With GW (G₀W₀@HSE06), we obtain for InGaPSb [P3m1] a computed band-gap energy of 0.71 eV.
In the lab, unstrained PuRh3 (AuCu3 type, Pm-3m) shows a band gap of 0 eV (metallic, no gap). With LDA, we obtain for PuRh3 [Pm-3m] (+2.4% biaxial strain in the (111) plane) a computed band-gap energy of 0.00 eV.
With HISS, we obtain for BaNbAs2 [R-3m] a computed band-gap energy of 0.00 eV.
With HSEsol, we obtain for NaCuIn2Se4 [I-42m] a computed band-gap energy of 0.97 eV.
With HSE06, we obtain for C6H12N2S4Sn [C2/c] a computed band-gap energy of 3.70 eV.
With LDA, we obtain for BAlPSb [P-4m2] a computed band-gap energy of 0.00 eV.
With mBEEF, we obtain for Sc3SiS2 [Immm] ((001) in-plane biaxial strain of +1%, no out-of-plane cell relaxation) a computed band-gap energy of 0.00 eV.
As measured, unstrained MgGeO3 (Pbca) has an optical gap of 5.68 eV (polycrystal, 295 K, diffuse reflectance). Calculations on MgGeO3 ilmenite (-1.5% uniaxial deformation along [1-100], cell otherwise fixed) with optPBE-vdW yield a computed band-gap energy of 3.83 eV.